Q: What does PBE give for Ta3SiGe4 in P-43m?
A: The ΔE_f is 0.87 eV/atom.

Task: estimate the MACE-MPA-0 (machine-learned potential) result for FeNiB2 in Amm2.
Answer: ΔE_f -0.27 eV/atom

Task: estimate the PET-OMAD-S (machine-learned potential) result for ordered Ga0.5Al0.5N in Cm.
Answer: ΔE_f -1.05 eV/atom

Task: estimate the r2SCAN result for ordered PtCuTe0.5S1.5 in I4/mmm.
Answer: ΔE_f -0.05 eV/atom

Q: What does SCAN give for Si2Sb3AsO14 in P3 (remark: doubtful: it includes the strain energy of another functional's geometry)?
A: The ΔE_f is -1.68 eV/atom.

Task: estimate the PET-OMat-S (machine-learned potential) result for ordered W0.5Mo0.5Si2 in C2/m.
Answer: ΔE_f -0.41 eV/atom

Task: estimate the rSCAN result for ordered Na0.25Li0.75NbO3 in R3 (remark: doubtful: it includes the strain energy of another functional's geometry).
Answer: ΔE_f -2.84 eV/atom

Task: estimate the PBE result for RhO2 in P42/mnm (remark: doubtful: it includes the strain energy of another functional's geometry).
Answer: ΔE_f -0.74 eV/atom
Measurements on RhO2 (P42/mnm) find a formation enthalpy of -245 kJ/mol (extrapolated from measurements at 850 to 1,050 K, at 298 K, from a solid-state electrochemical cell's emf).

Q: What does PET-OMat-S (machine-learned potential) give for SnBiSbTe4 in R3m (remark: doubtful: it includes the strain energy of another functional's geometry)?
A: The ΔE_f is -0.21 eV/atom.

Task: estimate the r2SCAN result for Al2O3 in R-3 (remark: doubtful: it includes the strain energy of another functional's geometry).
Answer: ΔE_f -3.29 eV/atom
Measurements on Al2O3 (rhombohedral, R-3c) find a formation enthalpy of -1675.7 kJ/mol (298 K).

Q: What does PBE give for GaAl2P2As in Imm2 (remark: doubtful: it includes the strain energy of another functional's geometry)?
A: The ΔE_f is -0.51 eV/atom.

Task: estimate the PW91 result for W3Ge2Si4 in C2/m (remark: doubtful: it includes the strain energy of another functional's geometry).
Answer: ΔE_f -0.12 eV/atom

Q: What does PET-OMAD-S (machine-learned potential) give for an isolated sheet of HfSnS3Se in Cm (1 ML) (remark: doubtful: it includes the strain energy of another functional's geometry)?
A: The ΔE_f is -0.93 eV/atom.

Task: estimate the SevenNet-0 (machine-learned potential) result for LaAlSe3 in R3c.
Answer: ΔE_f -1.29 eV/atom

Q: What does rev-vdW-DF2 give for Ba2LaSbO6 in C2/m (remark: doubtful: it includes the strain energy of another functional's geometry)?
A: The ΔE_f is -2.83 eV/atom.

Task: estimate the PBEsol result for FeCo2 in P-3m1 (remark: doubtful: it includes the strain energy of another functional's geometry).
Answer: ΔE_f 0.07 eV/atom

Task: estimate the SevenNet-l3i5 (machine-learned potential) result for an isolated sheet of NbWS4 in Pm (1 ML) (remark: doubtful: it includes the strain energy of another functional's geometry).
Answer: ΔE_f -0.92 eV/atom

Task: estimate the PBE result for CoNi2Ge6 in Immm.
Answer: ΔE_f -0.17 eV/atom

Q: What does PBEsol give for ordered Mg0.5Cd0.5AlGaO4 in Imm2?
A: The ΔE_f is -2.39 eV/atom.

Task: estimate the PET-OMat-S (machine-learned potential) result for 4H-ZnS.
Answer: ΔE_f -0.82 eV/atom
Experiment gives ZnS (phase not stated) a formation enthalpy of -206 kJ/mol (298 K).

Q: What does PBE give for Sn2S3Se in R-3m?
A: The ΔE_f is -0.45 eV/atom.

Task: estimate the PET-OMat-S (machine-learned potential) result for ordered InP0.6As0.4 in R3m.
Answer: ΔE_f -0.23 eV/atom

Task: estimate the MACE-MPA-0 (machine-learned potential) result for an isolated sheet of ordered Sn0.75Ge0.25O in P21 (1 ML) (remark: doubtful: it includes the strain energy of another functional's geometry).
Answer: ΔE_f -1.27 eV/atom

Task: estimate the r2SCAN+rVV10 result for CsRbK2Nb4O12 in I4/mmm.
Answer: ΔE_f -2.74 eV/atom